Calculated properties

When ordered Zn₀.₅Cd₀.₅S (P4/mmm) is calculated with r2SCAN, the average volume per atom is 18.4 Å3/atom.
When CdI2-type hafnium(IV) sulfide is calculated with rev-vdW-DF2, the average volume per atom is 21.9 Å3/atom.
We ran HSE06 on Ti₂NbGe₂Si₄ (C222) and found that its average volume per atom is 14.6 Å3/atom.
We ran optB88-vdW on B2 nickel monoaluminide (-1% uniaxial strain along [110]) and found that its average volume per atom is 12.0 Å3/atom. In experiments on unstrained NiAl (Pm-3m), the volume is 11.96 Å³/atom (diffraction).
We ran r2SCAN on GeSn2Se2Te (P3m1) and found that its average volume per atom is 28.2 Å3/atom.
When BaLaN₄ (C2) is calculated with r2SCAN, the average volume per atom is 16.3 Å3/atom.
We ran MS-B86bl on W₂NiAl₃ (R3̄m) and found that its average volume per atom is 13.7 Å3/atom.
We ran MACE-MPA-0+D3(BJ) (machine-learned potential) on 2H-CuAlO2 (P63/mmc) (-1.2% biaxial strain in the (11-20) plane) and found that its average volume per atom is 9.9 Å3/atom. Experimentally, unstrained CuAlO2 (P63/mmc) has a volume of 9.99 Å³/atom (diffraction).
When Hf2Br5Cl (Amm2) is calculated with HSE06+D3(BJ), the average volume per atom is 28.7 Å3/atom.
We ran LDA on NaInSi (P4/nmm) and found that its average volume per atom is 23.2 Å3/atom.
When AgInGa₄S₄Se₄ (P4̄2m) is calculated with r2SCAN, the average volume per atom is 24.2 Å3/atom.
We ran PBE0 on ordered Ba₀.₅Sr₀.₅Ca₂P₂ (C2/m) and found that its average volume per atom is 29.7 Å3/atom.
When GaAl₃N₃P (Amm2) (at 15 GPa) is calculated with r2SCAN, the average volume per atom is 11.7 Å3/atom.
We ran PBEsol on ZnInGaZrN4 (Pm) and found that its average volume per atom is 13.4 Å3/atom.
When SrCaSb4 (P-1) (-0.5% biaxial strain in the (001) plane) is calculated with r2SCAN+rVV10, the average volume per atom is 30.2 Å3/atom.
We ran r2SCAN on HfO₂ (hafnium dioxide) (P4₂/nmc) (at 5 GPa) and found that its average volume per atom is 10.7 Å3/atom. In the lab, HfO2 (P21/c) at ambient pressure shows a volume of 11.53 Å³/atom (diffraction).